DFT results

Task: estimate the PET-MAD-S 1.6 (machine-learned potential) result for LaZnSn intermetallic (Ima2, #46) (-1.6% [010] uniaxial strain).
Answer: average volume per atom 26.1 A^3/atom

Task: estimate the DFT-r2SCAN result for Ba₂PSbO₆ (Fm3̄m, #225).
Answer: average volume per atom 13.2 A^3/atom

Task: estimate the PET-MAD-S 1.6+D3(BJ) (machine-learned potential) result for BiSbTe₃ (R3m, #160).
Answer: average volume per atom 33.9 A^3/atom

Task: estimate the DFT-r2SCAN result for cubic Laves phase PbAu₂ (+1.2% isotropic strain within the (110) plane).
Answer: average volume per atom 21.9 A^3/atom
When unstrained PbAu2 (Fd-3m) is measured, the volume is 20.75 Å³/atom (diffraction).

Task: estimate the SevenNet-0 (machine-learned potential) result for tin carbide (Sn₅C₃) (R3m, #160) (2 GPa).
Answer: average volume per atom 18.5 A^3/atom

Task: estimate the DFT (LDA) result for Ni₂In₃ intermetallic (P3̄m1, #164).
Answer: average volume per atom 16.9 A^3/atom
In experiments on it, the volume is 17.65 Å³/atom (diffraction).

Task: estimate the PBE+U result for LiV3Mn2O8 (C2/m).
Answer: average volume per atom 11.3 A^3/atom

Task: estimate the DFT (LDA) result for scandium indium nitride (Sc₂InN₃) (C2/m, #12) (-0.8% isotropic strain within the (001) plane).
Answer: average volume per atom 11.3 A^3/atom

Task: estimate the PET-MAD-S 1.6 (machine-learned potential) result for lanthanum yttrium nickel sulfide (LaYNi₂S₆) (P4/mmm, #123).
Answer: average volume per atom 17.9 A^3/atom

Q: What does Stillinger-Weber (force field) give for Cd₇SSe₂Te₄ (Cm, #8) (+0.8% isotropic strain within the (001) plane)?
A: The average volume per atom is 30.9 A^3/atom.

Q: What does PBE+D3(BJ) give for SnNbS₃Se (P3m1, #156)?
A: The average volume per atom is 21.0 A^3/atom.

Q: What does optB88-vdW give for RbKAu₂ intermetallic (Fm3̄m, #225) (4 GPa)?
A: The average volume per atom is 27.2 A^3/atom.

Q: What does r2SCAN+D4 give for matlockite-type BaFCl (P4/nmm, #129) (3 GPa)?
A: The average volume per atom is 21.9 A^3/atom.
Experimentally, BaFCl (P4/nmm) at ambient pressure has a volume of 23.56 Å³/atom (diffraction).

Q: What does DFT-PBE give for cesium niobium oxide (CsNbO₃) (Amm2, #38)?
A: The average volume per atom is 19.3 A^3/atom.
In experiments on CsNbO3 (P21/c), the volume is 18.67 Å³/atom (diffraction).

Task: estimate the DFT-PBEsol result for lead tin oxide (PbSn₃O₈) (Cmmm, #65).
Answer: average volume per atom 12.6 A^3/atom

Q: What does PET-OMat-S+D3(BJ) (machine-learned potential) give for TaNb2PO10 (P-4)?
A: The average volume per atom is 12.9 A^3/atom.

Q: What does PET-OMat-S (machine-learned potential) give for chromium hafnium niobium nitride (CrHf₄NbN₆) (P3̄m1, #164) (+2.4% [0001] uniaxial strain)?
A: The average volume per atom is 11.1 A^3/atom.

Task: estimate the SevenNet-0 (machine-learned potential) result for Cr₄Nb₄CN₃ (Amm2, #38).
Answer: average volume per atom 11.4 A^3/atom

Q: What does PET-MAD-S 1.6+D3(BJ) (machine-learned potential) give for scandium aluminum nitride (ScAl₂N₃) (P3̄m1, #164)?
A: The average volume per atom is 10.9 A^3/atom.

Task: estimate the DFT-PBEsol result for SnO2 (P42/nmc).
Answer: average volume per atom 11.4 A^3/atom
When SnO2 (P42/mnm) is measured, the volume is 11.92 Å³/atom (diffraction).

Task: estimate the DFT-PBE result for Cs2PdC2 (P-3m1).
Answer: average volume per atom 30.3 A^3/atom
When Cs2PdC2 (P-3m1) is measured, the volume is 29.02 Å³/atom (diffraction).

Task: estimate the PET-OMat-S (machine-learned potential) result for InAlPAs (R3m, #160) (+1.6% isotropic strain within the (112̄0) plane).
Answer: average volume per atom 25.5 A^3/atom

Q: What does DFT (LDA) give for SnGeS₄ (P3̄m1, #164)?
A: The average volume per atom is 19.9 A^3/atom.

Q: What does rigid-ion Morse (force field) give for magnesium titanium oxide (Mg₃Ti₂O₇) (Cmc2₁, #36)?
A: The average volume per atom is 10.3 A^3/atom.

Task: estimate the DFT-PBEsol result for SnK₂GeCl₆ (P4/mmm, #123) (8 GPa).
Answer: average volume per atom 24.9 A^3/atom

Q: What does GFN1-xTB (tight binding) give for wurtzite GaAs?
A: The average volume per atom is 24.1 A^3/atom.
In the lab, GaAs (F-43m) shows a volume of 22.59 Å³/atom (diffraction).

Task: estimate the rev-vdW-DF2 result for Ge₂Bi₂Te₅ (R3m, #160).
Answer: average volume per atom 31.8 A^3/atom

Task: estimate the DFT-PBE result for WSb2 (Fdd2).
Answer: average volume per atom 23.6 A^3/atom

Q: What does DFT-PBEsol give for strontium calcium fluoride (Sr₂CaF₆) (Immm, #71)?
A: The average volume per atom is 15.0 A^3/atom.

Q: What does PBE+D3(BJ) give for molybdenum tungsten sulfide (MoW₃S₈) (Imm2, #44) (-1% isotropic strain within the (010) plane)?
A: The average volume per atom is 17.1 A^3/atom.

Task: estimate the r2SCAN+rVV10 result for SbGaSe2Te (R3m).
Answer: average volume per atom 26.6 A^3/atom

Task: estimate the PET-OMat-S (machine-learned potential) result for IrRu (P4/mmm).
Answer: average volume per atom 14.1 A^3/atom